Experiment gives Pb7Bi4Se13 (C2/m) a band gap of 0.23 eV (diffuse reflectance).
Task: estimate the r²SCAN result for Pb$_7$Bi$_4$Se$_{13}$ (C2/m).
Answer: r2SCAN band gap without spin-orbit coupling 0.80 eV

Q: What does r²SCAN give for copper(II) hexafluorotitanate (C2/c)?
A: The hole effective mass at 3° from the a axis is 12 m₀.

Task: estimate the r²SCAN result for Rb$_2$Sc$_3$F$_{11}$ (P2$_1$/m).
Answer: volume 15 Å3/atom

Q: What does r²SCAN give for Fe6GeB2 (Immm)?
A: The Fermi-level DOS projected onto Fe 3d orbitals (per eV per Fe atom) is 0.67, the Fermi-level DOS projected onto Ge 4s orbitals (per eV per Ge atom) is 0.035, the Fermi-level DOS projected onto Ge 4p orbitals (per eV per Ge atom) is 0.22 and the Fermi-level DOS projected onto B 2p orbitals (per eV per B atom) is 0.18.

Task: estimate the r²SCAN result for omega-phase titanium.
Answer: Fermi-level DOS projected onto Ti 3d orbitals (per eV per Ti atom) 0.64

Q: What does r²SCAN give for Pt$_2$AuAl (P4/mmm)?
A: The formation energy from the elements is -0.6 eV atom⁻¹.

Task: estimate the r2SCAN + SOC result for Sr2BiAlO6 (I4/m).
Answer: spin-splitting energy ΔE (VB) 0.00 meV, VB spin-splitting coefficient α 0.00 eV Å, conduction-band spin splitting 0.00 meV and spin-splitting strength α in the conduction band 0.00 eV Å

Task: estimate the r2SCAN+rVV10 result for Tl5GaBr6 (C2/m).
Answer: n(Br 4p) per atom summed over filled states 5.3 and occupied Br 4p band centre relative to the VBM -2.30 eV

Task: estimate the r²SCAN result for Cu$_2$Zn (I4$_1$/amd).
Answer: L* (CIELAB colour) 90, a* 5, color parameter b* 28 and chroma C* 28

Task: estimate the r²SCAN result for Y$_3$NiIn$_3$Si$_2$ (P-62m).
Answer: principal component of the electric field gradient at the indium site -9.97 ×10²¹ V/m², electric field gradient asymmetry η at the indium nucleus 0.11, magnitude of e²qQ/h at the In site 186 MHz, highest ν$_{NQR}$(In) 31.0 MHz, principal component of the electric field gradient at the silicon site -4.03 ×10²¹ V/m² and electric field gradient asymmetry η at the silicon nucleus 0.00

Task: estimate the r²SCAN result for BaZr$_2$N$_3$ (Immm).
Answer: C$_{abs}$/V of a small sphere in water (400–700 nm) 10 μm²/μm³ and C$_{abs}$/V of a small sphere in water (700–1350 nm) 12 μm²/μm³

Task: estimate the r2SCAN+rVV10 result for Cu2MnSnTe4 (I-42m).
Answer: Bader volume averaged over Cu sites 17.0 Å^3, Bader volume averaged over Mn sites 17.3 Å^3, Bader volume averaged over Sn sites 26.3 Å^3 and Bader volume averaged over Te sites 38.4 Å^3

Q: What does r²SCAN give for Y$_2$Ni$_2$Ge$_3$ (Cmcm)?
A: The real part ε$_1$ of the complex permittivity for 633 nm light is 8.1 and the dielectric loss factor ε″ at 633 nm wavelength is 19.

Q: What does r2SCAN+rVV10 give for K$_2$BaPbBi$_2$ (Pmc2$_1$)?
A: The formation energy from the elements is -0.7 eV atom⁻¹.

Q: What does r²SCAN give for Sc$_2$Pt$_3$AuSi$_4$ (P-4m2)?
A: The n(Sc 3d) per atom summed over filled states is 1.9, the DOS-weighted average of E − E$_F$ over occupied Sc 3d states is -2.10 eV, the n(Pt 5d) per atom summed over filled states is 9.0, the DOS-weighted average of E − E$_F$ over occupied Pt 5d states is -4.80 eV, the n(Au 5d) per atom summed over filled states is 9.5 and the DOS-weighted average of E − E$_F$ over occupied Au 5d states is -6.00 eV.

Q: What does r²SCAN give for SrZn2Al2 (I4/mmm)?
A: The volume is 20 Å3/atom.

Q: What does r²SCAN give for Na$_2$Sr$_2$Tl (I4/mmm)?
A: The formation energy from the elements is -0.2 eV atom⁻¹.

Q: What does r²SCAN give for HfFeIr (Imma)?
A: The net magnetization is 0.65 T and the spin polarisation P(E$_F$) is -26 %.

Task: estimate the r²SCAN result for YAcNpO$_6$ (P-31c).
Answer: m*$_{DOS}$ (electrons) 20 m₀, CB effective density of states at room temperature 2.2e+21 cm⁻³, ΔE to next CB (same spin) 0.00 eV, energy offset to the CBM of the other spin channel 0.08 eV, density-of-states mass m$_d$* for holes 23 m₀ and effective density of states in the valence band at room temperature 2.7e+21 cm⁻³

Q: What does r²SCAN give for ScMg$_2$Pd$_2$Zn$_2$ (C2/m)?
A: The elastic stiffness constant C$_{46}$ is 19.3 GPa.

Task: estimate the r2SCAN+U result for CoGa2F9 (C2/m).
Answer: average partial charge on cobalt by Bader partitioning 2.08 e, average partial charge on gallium by Bader partitioning 2.27 e and average partial charge on fluorine by Bader partitioning -0.74 e

Q: What does r²SCAN give for EuMg2H6 (P4/mmm)?
A: The imaginary part of the dielectric constant due to interband transitions at 0.5 eV is 2.6, the imaginary part of the dielectric constant due to interband transitions at 0.75 eV is 1.8, the imaginary part of the dielectric constant due to interband transitions at 1 eV is 1.3, the imaginary part of the dielectric constant due to interband transitions at 1.25 eV is 1.1, the imaginary part of the dielectric constant due to interband transitions at 1.5 eV is 1.1 and the imaginary part of the dielectric constant due to interband transitions at 2 eV is 1.3.

Q: What does r2SCAN+U give for W$_5$O$_{11}$(PO$_4$)$_2$ (P2$_1$)?
A: The net spin moment is 0.0 Bohr magnetons per atom.

Task: estimate the r²SCAN result for CaNiRhP$_2$ (I-4m2).
Answer: average partial charge on calcium by Bader partitioning 1.38 e, average partial charge on nickel by Bader partitioning 0.12 e, average partial charge on rhodium by Bader partitioning -0.37 e and average partial charge on phosphorus by Bader partitioning -0.56 e